Simulation summary

Task: estimate the GGA-PBEsol result for orthorhombic GeZnSnO4 (Imma).
Answer: ρ 5.925 g cm⁻³, average nearest-neighbour interatomic distance 2.058 angstrom, a-axis length 6.124 angstrom, b-axis length 6.452 angstrom, lattice parameter c 9.098 angstrom and average distance d_avg from Ge to the 6 nearest atoms 2.274 angstrom

Q: What does rVV10 give for Sc2Ge4InGaTe10 (P3m1)?
A: The ρ is 5.690 g cm⁻³, the average nearest-neighbour interatomic distance is 2.910 angstrom, the a-axis length is 4.232 angstrom, the lattice parameter c is 34.63 angstrom, the average distance d_avg from In to the 3 nearest atoms is 2.882 angstrom and the average distance d_avg from Ga to the 3 nearest atoms is 2.766 angstrom.

Task: estimate the GGA-PBEsol result for tetragonal CdZnTe2 (P-4m2).
Answer: ρ 5.854 g cm⁻³, average nearest-neighbour interatomic distance 2.678 angstrom, average distance d_avg from Zn to the 4 nearest atoms 2.642 angstrom and average distance d_avg from Cd to the 4 nearest atoms 2.785 angstrom

Q: What does GGA-PBE give for cubic NbTl6AsSe8 (P-43m)?
A: The ρ is 6.539 g cm⁻³, the average nearest-neighbour interatomic distance is 2.724 angstrom, the a-axis length is 8.013 angstrom, the average distance d_avg from As to the 4 nearest atoms is 2.373 angstrom and the average distance d_avg from Nb to the 4 nearest atoms is 2.417 angstrom.

Task: estimate the GGA-PBEsol result for TaNbTe8 (P422).
Answer: ρ 7.506 g cm⁻³, average nearest-neighbour interatomic distance 2.867 angstrom, a-axis length 6.497 angstrom, lattice parameter c 6.785 angstrom, average distance d_avg from Nb to the 8 nearest atoms 2.867 angstrom and average distance d_avg from Ta to the 8 nearest atoms 2.867 angstrom

Task: estimate the GGA-PBE result for monoclinic Ga3InN2As2 (Pm).
Answer: ρ 5.739 g cm⁻³, average nearest-neighbour interatomic distance 2.125 angstrom, a-axis length 6.072 angstrom, b-axis length 3.689 angstrom, lattice parameter c 6.484 angstrom and β (conventional cell) 91.29 degrees

Task: estimate the GGA-PBEsol result for monoclinic Ni2Pt3Ru (C2/m).
Answer: ρ 16.64 g cm⁻³, average nearest-neighbour interatomic distance 2.619 angstrom, a-axis length 4.643 angstrom, b-axis length 8.008 angstrom, lattice parameter c 4.580 angstrom and β (conventional cell) 109.6 degrees

Q: What does GGA-PBEsol give for tetragonal GeO2 (P4_32_12)?
A: The ρ is 3.893 g cm⁻³, the average nearest-neighbour interatomic distance is 1.754 angstrom, the a-axis length is 4.983 angstrom, the lattice parameter c is 7.190 angstrom and the average distance d_avg from Ge to the 4 nearest atoms is 1.756 angstrom.
In experiments on GeO2 (P43212), a = 4.99, c = 7.06 Å (α-cristobalite type). In experiments on GeO2 (α), the density is 6.239 g/cm³.

Q: What does GGA-PBEsol give for tetragonal Sn5GeSi2 (I-42m)?
A: The ρ is 5.138 g cm⁻³, the average nearest-neighbour interatomic distance is 2.646 angstrom, the a-axis length is 6.156 angstrom, the lattice parameter c is 12.32 angstrom, the average distance d_avg from Ge to the 4 nearest atoms is 2.635 angstrom and the average distance d_avg from Sn to the 4 nearest atoms is 2.693 angstrom.

Q: What does GGA-PBE give for triclinic In4Al2As5P (P1)?
A: The ρ is 4.746 g cm⁻³, the average nearest-neighbour interatomic distance is 2.509 angstrom, the a-axis length is 7.322 angstrom, the b-axis length is 7.324 angstrom, the lattice parameter c is 7.327 angstrom and the average distance d_avg from In to the 4 nearest atoms is 2.652 angstrom.

Q: What does GGA-PBE give for chalcopyrite AlAgS2 (I-42d)?
A: The ρ is 3.820 g cm⁻³, the average nearest-neighbour interatomic distance is 2.351 angstrom, the a-axis length is 5.740 angstrom, the lattice parameter c is 10.50 angstrom and the average distance d_avg from Ag to the 4 nearest atoms is 2.573 angstrom.
When it is measured, the density is 3.94 g/cm³ (chalcopyrite) and a = 5.72, c = 10.13 Å (chalcopyrite).

Task: estimate the GGA-PBEsol result for cubic Ga4P3N (P-43m).
Answer: ρ 4.547 g cm⁻³, average nearest-neighbour interatomic distance 2.154 angstrom, a-axis length 5.203 angstrom, average distance d_avg from P to the 4 nearest atoms 2.329 angstrom and average distance d_avg from N to the 4 nearest atoms 2.049 angstrom

Task: estimate the DFT-LDA result for monoclinic Ga2BSb3 (Cc).
Answer: ρ 6.014 g cm⁻³, average nearest-neighbour interatomic distance 2.378 angstrom, a-axis length 7.030 angstrom, b-axis length 12.26 angstrom, lattice parameter c 6.979 angstrom and β (conventional cell) 108.8 degrees

Q: What does r²SCAN give for trigonal Sn4InAl3Sr4 (P3m1)?
A: The ρ is 4.788 g cm⁻³, the average nearest-neighbour interatomic distance is 2.980 angstrom, the a-axis length is 4.664 angstrom, the lattice parameter c is 18.80 angstrom, the average distance d_avg from In to the 7 nearest atoms is 3.109 angstrom and the average distance d_avg from Al to the 7 nearest atoms is 3.064 angstrom.

Task: estimate the GGA-PBE result for V2Co2SnSi (P-4m2).
Answer: ρ 6.873 g cm⁻³, average nearest-neighbour interatomic distance 2.412 angstrom, average distance d_avg from Si to the 4 nearest atoms 2.370 angstrom and average distance d_avg from Sn to the 4 nearest atoms 2.497 angstrom

Q: What does r²SCAN give for monoclinic CdZn3S2SeTe (Cm)?
A: The ρ is 5.026 g cm⁻³, the average nearest-neighbour interatomic distance is 2.427 angstrom, the a-axis length is 13.39 angstrom, the b-axis length is 8.122 angstrom, the lattice parameter c is 9.706 angstrom and the β (conventional cell) is 133.5 degrees.

Q: What does GGA-PBE give for tetragonal TiZrO4 (I-4m2)?
A: The ρ is 4.289 g cm⁻³, the average nearest-neighbour interatomic distance is 1.997 angstrom, the average distance d_avg from Ti to the 6 nearest atoms is 1.991 angstrom and the average distance d_avg from Zr to the 6 nearest atoms is 2.090 angstrom.
In experiments on TiZrO4 (orthorhombic, Pbcn), the density is 5.15 g/cm³ (theoretical density from unit cell).

Q: What does GGA-PBE give for tetragonal Al4Eu (I4/mmm)?
A: The ρ is 4.091 g cm⁻³, the average nearest-neighbour interatomic distance is 2.743 angstrom, the a-axis length is 4.343 angstrom, the lattice parameter c is 11.19 angstrom and the average distance d_avg from Al to the 4 nearest atoms is 2.640 angstrom.
In experiments on it, the density is 3.997 g/cm³ (X-ray density) and a = 4.399, c = 11.174 Å (tetragonal BaAl4/ThCr2Si2 type, 300 K, powder X-ray diffraction).

Task: estimate the r²SCAN result for trigonal Al4Tl4P4Sb3As (P3m1).
Answer: ρ 5.687 g cm⁻³, average nearest-neighbour interatomic distance 2.557 angstrom, a-axis length 8.409 angstrom, lattice parameter c 7.102 angstrom, average distance d_avg from As to the 4 nearest atoms 2.604 angstrom and average distance d_avg from Sb to the 4 nearest atoms 2.736 angstrom

Task: estimate the GGA-PBE result for Co3Ni5Ge5Si3 (Pm).
Answer: ρ 7.343 g cm⁻³, average nearest-neighbour interatomic distance 2.318 angstrom, a-axis length 5.303 angstrom, b-axis length 3.344 angstrom, lattice parameter c 11.70 angstrom and β (conventional cell) 90.08 degrees

Q: What does r²SCAN give for tetragonal PtCs2Cl5F (I4mm)?
A: The ρ is 4.095 g cm⁻³, the average nearest-neighbour interatomic distance is 2.531 angstrom, the a-axis length is 7.154 angstrom, the lattice parameter c is 10.41 angstrom, the avg. NN distance (F) is 1.981 angstrom and the avg. NN distance (Cl) is 2.329 angstrom.

Q: What does GGA-PBEsol give for tetragonal InLiTe2 (I4/mcm)?
A: The ρ is 5.579 g cm⁻³, the average nearest-neighbour interatomic distance is 2.960 angstrom, the a-axis length is 7.992 angstrom, the lattice parameter c is 7.027 angstrom and the average distance d_avg from Li to the 10 nearest atoms is 3.411 angstrom.
As measured, InLiTe2 (tetragonal, I-42d) has a density of 4.87 g/cm³.

Task: estimate the r²SCAN result for Cu7AuAg4Sn4 (P-43m).
Answer: ρ 9.962 g cm⁻³, average nearest-neighbour interatomic distance 2.721 angstrom, a-axis length 6.367 angstrom, average distance d_avg from Cu to the 8 nearest atoms 2.748 angstrom and average distance d_avg from Au to the 8 nearest atoms 2.824 angstrom

Task: estimate the GGA-PBEsol result for monoclinic GaAlIn3ScN6 (Cm).
Answer: ρ 5.768 g cm⁻³, average nearest-neighbour interatomic distance 1.999 angstrom, a-axis length 12.44 angstrom, b-axis length 3.385 angstrom, lattice parameter c 8.045 angstrom and β (conventional cell) 104.3 degrees

Task: estimate the GGA-PBEsol result for triclinic SnZn4SiGe2N8 (P1).
Answer: ρ 5.989 g cm⁻³, average nearest-neighbour interatomic distance 1.878 angstrom, a-axis length 5.207 angstrom, b-axis length 5.500 angstrom, lattice parameter c 6.445 angstrom and average distance d_avg from Sn to the 4 nearest atoms 2.047 angstrom

Task: estimate the GGA-PBE result for tetragonal Nb4CN4 (I4/m).
Answer: ρ 6.974 g cm⁻³, average nearest-neighbour interatomic distance 2.111 angstrom, a-axis length 7.027 angstrom, lattice parameter c 4.240 angstrom, average distance d_avg from N to the 4 nearest atoms 2.167 angstrom and average distance d_avg from C to the 4 nearest atoms 2.094 angstrom

Task: estimate the GGA-PBEsol result for orthorhombic PtCuLa4O8 (Cmmm).
Answer: ρ 7.799 g cm⁻³, average nearest-neighbour interatomic distance 2.197 angstrom, a-axis length 5.654 angstrom, b-axis length 12.55 angstrom, lattice parameter c 5.655 angstrom and average distance d_avg from Cu to the 4 nearest atoms 1.974 angstrom

Q: What does GGA-PBE give for monoclinic W2SnHfO10 (Cm)?
A: The ρ is 7.025 g cm⁻³, the average nearest-neighbour interatomic distance is 1.896 angstrom, the a-axis length is 7.691 angstrom, the b-axis length is 7.641 angstrom, the lattice parameter c is 6.699 angstrom and the β (conventional cell) is 97.86 degrees.

Q: What does GGA-PBE give for monoclinic ZrHfSr2O6 (C2/m)?
A: The ρ is 6.378 g cm⁻³, the average nearest-neighbour interatomic distance is 2.185 angstrom, the a-axis length is 10.09 angstrom, the b-axis length is 5.852 angstrom, the lattice parameter c is 5.859 angstrom and the β (conventional cell) is 125.5 degrees.

Q: What does GGA-PBEsol give for orthorhombic PtRu3 (Imm2)?
A: The ρ is 15.07 g cm⁻³, the average nearest-neighbour interatomic distance is 2.642 angstrom, the a-axis length is 2.712 angstrom, the b-axis length is 8.623 angstrom, the lattice parameter c is 4.695 angstrom and the average distance d_avg from Ru to the 12 nearest atoms is 2.687 angstrom.

Task: estimate the PBE+D3(BJ) result for orthorhombic ReWMoTiS8 (Pmm2).
Answer: ρ 6.224 g cm⁻³, average nearest-neighbour interatomic distance 2.393 angstrom, a-axis length 3.186 angstrom, b-axis length 11.69 angstrom, lattice parameter c 5.517 angstrom and average distance d_avg from Mo to the 6 nearest atoms 2.394 angstrom

Q: What does GGA-PBEsol give for cubic Nb3HfN4 (Pm-3m)?
A: The ρ is 9.949 g cm⁻³, the average nearest-neighbour interatomic distance is 2.204 angstrom, the a-axis length is 4.408 angstrom, the average distance d_avg from Hf to the 6 nearest atoms is 2.204 angstrom and the average distance d_avg from Nb to the 6 nearest atoms is 2.204 angstrom.